Task: estimate the BEEF-vdW result for tetragonal KLaCl4 (P4/mmm).
Answer: volume 30.4 Å³/atom

Task: estimate the GGA-PBEsol result for tetragonal Hf2CrRh (P4/mmm).
Answer: volume 16.3 Å³/atom

Task: estimate the HISS result for orthorhombic Pu (Fddd) (remark: doubtful: it relaxed to a cell whose proportions differ from the given one's by over 8%).
Answer: calculated band gap 0.00 eV
In the lab, it shows a band gap of 0 eV (γ, orthorhombic, metallic, no gap).

Task: estimate the PET-MAD-S 1.6+D3(BJ) (machine-learned potential) result for hexagonal ZnSe (P6_3mc) (-1.6% uniaxial strain along [11-20]).
Answer: volume 22.2 Å³/atom
In experiments on unstrained ZnSe (F-43m), the volume is 22.76 Å³/atom (diffraction).

Q: What does rev-vdW-DF2 give for tetragonal C2HgN2 (I-42d) (+4.5% shear strain between [110] and [001]) (remark: doubtful: it relaxed to a cell whose proportions differ from the given one's by over 8%)?
A: The mean electron effective mass is 1.06 m_e.

Task: estimate the DD-PBE0 result for rhombohedral C4Cl3CoO4Si (R3) (+0.75% uniaxial strain along [11-20]).
Answer: calculated band gap 7.45 eV

Q: What does r²SCAN give for tetragonal V5Se4 (I4/m) (+1.5% uniaxial strain along [100])?
A: The density of states within about 0.2 eV of the Fermi level is 0.695 states/eV per atom, the energy relative to the unstrained cell is 1.305 meV/atom and the uniaxial stress, positive in tension is 1.838 GPa.

Q: What does GGA-PBEsol give for tetragonal Mg2SnSiN4 (I-42m) (at 1.5 GPa)?
A: The mean electron effective mass is 0.24 m_e.